Calculated properties

calcite-type VBO3 (space group R-3c); DFT-r2SCAN; cell volume per atom: 9.0 Å³/atom; vs experiment: volume = 8.64 Å³/atom (diffraction)
KScHf₂O₆ (space group Amm2, orthorhombic); DFT-r2SCAN; cell volume per atom: 13.6 Å³/atom
Ga₂ScInO₆ (space group R3, rhombohedral), -1% (0001) biaxial strain; PET-OMat-S (machine-learned potential); cell volume per atom: 11.2 Å³/atom
HNiS2 (space group Cmcm); DFT-PBEsol; cell volume per atom: 13.8 Å³/atom
cubic Rb₃Bi, -0.75% uniaxial strain parallel to [111]; PBE+D3; cell volume per atom: 46.1 Å³/atom
BaCaZr₂O₆ (space group Pmm2, orthorhombic); rigid-ion Morse (force field); cell volume per atom: 14.5 Å³/atom
Li₃Ga (space group Fm3̄m, cubic); MACE-MPA-0 (machine-learned potential); cell volume per atom: 16.3 Å³/atom
Ruddlesden-Popper Sr₂TiO₄ (space group I4/mmm, tetragonal), +2% uniaxial strain parallel to [100]; DFT-r2SCAN; cell volume per atom: 13.8 Å³/atom; vs experiment: unstrained Sr2TiO4 (I4/mmm): volume = 13.58 Å³/atom (diffraction)